Computed values

When ordered Ga₀.₅Al₀.₅P (R3m) is calculated with PBEsol on HSE06 bands+SOC, the mean mobility of electrons over crystal directions at 300 K is 312.0 cm²/Vs, the electron mobility in the ab plane at 300 K is 287.3 cm²/Vs, the μe,∥c (300 K) is 361.3 cm²/Vs, the isotropically averaged hole mobility (T = 300 K) is 147.0 cm²/Vs, the hole mobility perpendicular to the c axis at 300 K is 158.9 cm²/Vs and the hole mobility along the c axis at 300 K is 123.1 cm²/Vs.
We ran PBEsol on HSE06 bands+SOC on cubic ZnS and found that its mean mobility of electrons over crystal directions at 300 K is 459.5 cm²/Vs, its μe along the stress axis at 300 K is 459.5 cm²/Vs, its μn (⊥ stress, avg., 300 K) is 459.5 cm²/Vs, its isotropically averaged hole mobility (T = 300 K) is 47.75 cm²/Vs, its longitudinal hole mobility μh (along the stress, T = 300 K) is 47.75 cm²/Vs and its mean transverse hole mobility μh (⊥ loading axis, T = 300 K) is 47.75 cm²/Vs. When it is measured, the electron mobility is 180 cm²/(V s) (sphalerite, 298 K) and the hole mobility is 10 cm²/(V s) (β, zincblende).
When Al1 Sb1 ([111] axis strained uniaxially by +2.25%) is calculated with PBEsol on HSE06 bands+SOC, the mean mobility of electrons over crystal directions at 300 K is 216.2 cm²/Vs, the μe along the stress axis at 300 K is 320.5 cm²/Vs, the μn (⊥ stress, avg., 300 K) is 164.1 cm²/Vs, the isotropically averaged hole mobility (T = 300 K) is 948.4 cm²/Vs, the longitudinal hole mobility μh (along the stress, T = 300 K) is 294.8 cm²/Vs and the mean transverse hole mobility μh (⊥ loading axis, T = 300 K) is 1275 cm²/Vs. As measured, unstrained Al1 Sb1 (F-43m) has an electron mobility of 200 cm²/(V s) (295 K, Hall mobility). As measured, unstrained Al1 Sb1 (cubic, F-43m) has a hole mobility of 400 cm²/(V s).
We ran PBEsol on HSE06 bands+SOC on AlBN2 (P-4m2) and found that its mean mobility of electrons over crystal directions at 300 K is 661.3 cm²/Vs, its electron mobility in the ab plane at 300 K is 774.4 cm²/Vs, its μe,∥c (300 K) is 435.1 cm²/Vs, its isotropically averaged hole mobility (T = 300 K) is 91.22 cm²/Vs, its hole mobility perpendicular to the c axis at 300 K is 104.3 cm²/Vs and its hole mobility along the c axis at 300 K is 65.08 cm²/Vs.
When Al1 B1 P2 (P-4m2) (-1.5% (110) biaxial strain) is calculated with PBEsol on HSE06 bands+SOC, the mean mobility of electrons over crystal directions at 300 K is 613.9 cm²/Vs, the electron mobility μn (avg. in strained plane, T = 300 K) is 589.1 cm²/Vs, the out-of-plane component of the electron mobility μn under in-plane strain (300 K) is 663.4 cm²/Vs, the isotropically averaged hole mobility (T = 300 K) is 830.0 cm²/Vs, the average hole mobility in the strained plane at 300 K is 837.4 cm²/Vs and the hole drift mobility perpendicular to the plane of strain (T = 300 K) is 815.3 cm²/Vs.
We ran PBEsol on HSE06 bands+SOC on In1 N1 and found that its mean mobility of electrons over crystal directions at 300 K is 4976 cm²/Vs, its electron mobility in the ab plane at 300 K is 5190 cm²/Vs, its μe,∥c (300 K) is 4547 cm²/Vs, its μe along the stress axis at 300 K is 5190 cm²/Vs, its μn (⊥ stress, avg., 300 K) is 4869 cm²/Vs and its isotropically averaged hole mobility (T = 300 K) is 51.74 cm²/Vs. In experiments on In1 N1 (P63mc), the electron mobility is 3100 cm²/(V s) (300 K, Hall mobility, relatively pure samples), the electron mobility is 3200 cm²/(V s) (wurtzite, 298 K, low doping), the electron mobility is 3200 cm²/(V s) (wurtzite) and the hole mobility is 30 cm²/(V s) (wurtzite, 300 K).
We ran PBEsol on HSE06 bands+SOC on ordered In₀.₅Al₀.₅P (P-4m2) and found that its mean mobility of electrons over crystal directions at 300 K is 307.7 cm²/Vs, its electron mobility in the ab plane at 300 K is 245.7 cm²/Vs, its μe,∥c (300 K) is 431.6 cm²/Vs, its isotropically averaged hole mobility (T = 300 K) is 183.2 cm²/Vs, its hole mobility perpendicular to the c axis at 300 K is 184.8 cm²/Vs and its hole mobility along the c axis at 300 K is 180.2 cm²/Vs. When In0.5Al0.5P (alloy, F-43m) is measured, the electron mobility is 400 cm²/(V s) (1e+17 carriers per cm³, 300 K, n-type, Se-doped).
We ran PBEsol on HSE06 bands+SOC on ordered Sc₀.₅Al₀.₅N (P4/mmm) ([110] axis strained uniaxially by -1%) (remark: doubtful) and found that its mean mobility of electrons over crystal directions at 300 K is 338.0 cm²/Vs, its μe along the stress axis at 300 K is 533.0 cm²/Vs, its μn (⊥ stress, avg., 300 K) is 240.4 cm²/Vs, its isotropically averaged hole mobility (T = 300 K) is 251.7 cm²/Vs, its longitudinal hole mobility μh (along the stress, T = 300 K) is 392.1 cm²/Vs and its mean transverse hole mobility μh (⊥ loading axis, T = 300 K) is 181.5 cm²/Vs.